First-principles data

Q: What does r2SCAN+rVV10 give for Na2AuCoO4 (Cm)?
A: The volume is 13.4 Å³ per atom.

Task: estimate the optB86b-vdW result for W3V2C5 (P-6m2, #187).
Answer: volume 10.0 Å³ per atom

Task: estimate the PBEsol result for beta-WB (uniaxial strain ∥ [010]: +2.4%).
Answer: volume 10.3 Å³ per atom
Measurements on unstrained WB (I41/amd) find a volume of 10.27 Å³/atom (diffraction).

Q: What does r2SCAN give for emplectite (CuBiS2) (uniaxial strain ∥ [001]: -1.6%)?
A: The volume is 21.9 Å³ per atom.
As measured, unstrained CuBiS2 (Pnma) has a volume of 21.81 Å³/atom (diffraction).

Q: What does rVV10 give for PbSc2S4 (R-3m, #166)?
A: The volume is 23.2 Å³ per atom.
As measured, PbSc2S4 (Pnma) has a volume of 21.40 Å³/atom (diffraction).

Q: What does SevenNet-l3i5 (machine-learned potential) give for Sr4PbTe3Se2 (Cm)?
A: The volume is 35.2 Å³ per atom.

Task: estimate the HSE06 result for LaNiSn2Ge (I4mm, #107).
Answer: volume 22.0 Å³ per atom

Task: estimate the HSE06 result for In2GaTe2Se (P-3m1, #164).
Answer: volume 26.7 Å³ per atom

Task: estimate the LAK result for NaLi3TiS4 (P-43m, #215).
Answer: volume 23.1 Å³ per atom

Task: estimate the r2SCAN result for RuAl7 (P-1, #2).
Answer: volume 15.0 Å³ per atom

Task: estimate the PET-OMAD-S (machine-learned potential) result for BePbSb2 (I-42d, #122) (+2% (100) biaxial strain).
Answer: volume 29.0 Å³ per atom

Q: What does r2SCAN give for Na2ZnGeTe4 (I-4, #82)?
A: The volume is 33.6 Å³ per atom.